Simulation summary

With r²SCAN, we obtain for Ca3Ni7SiGe (R-3m) (R-3m-type order, 100% pairs of dissimilar atoms) a formation enthalpy of -0.33 eV atom⁻¹.

Calculations on ZrTa2Fe3 (P4/mmm) ((001) biaxial strain, ε = +2.4%) with GGA-PBEsol yield a relative change in the (001) interplanar spacing of -2.548 %.

With r²SCAN, we obtain for spinel cadmium aluminum oxide (under 4 GPa) a Voigt–Reuss–Hill shear modulus of 72.08 GPa, a Hill Young's modulus EH of 194.4 GPa, a C11 of 267.1 GPa, a C12 of 187.5 GPa and a C44 of 107.2 GPa.

With SCAN+rVV10, we obtain for burnt lime (CaO) (Pm-3m) (under 4 GPa) a cell volume per atom of 11.8 Å^3/atom. Experimentally, CaO (Fm-3m) at ambient pressure has a volume of 13.91 Å³/atom (diffraction).

With HSE06, we obtain for ordered In0.2Al0.8As0.8Sb0.2 (I-4m2) a calculated direct gap Eg,dir of 1.623 eV.

Calculations on AgScPt2Ga2 (P-3m1) with PET-MAD-S 1.6 (machine-learned potential) (remark: without LO-TO splitting) yield a maximum zone-center phonon frequency (no LO-TO splitting) of 236 cm^-1.

With r²SCAN, we obtain for Mn6ZnGe (P-6m2) a density of electronic states g(E) within roughly 0.2 eV on either side of the Fermi level of 0.947 states/eV per atom, a spin polarization near the Fermi level of -19.04 % and a maximum spin magnetic moment on a single atom of 2.067 μ_B.

Calculations on Y2Ni4AlGe3 (P-4m2) (ε_[100] = +3%, uniaxial) with HSE06 yield a density of electronic states g(E) within roughly 0.2 eV on either side of the Fermi level of 0.424 states/eV per atom, an E(ε) − E(0) of 6.181 meV per atom and a uniaxial stress (+ tensile, − compressive) of 4.426 GPa.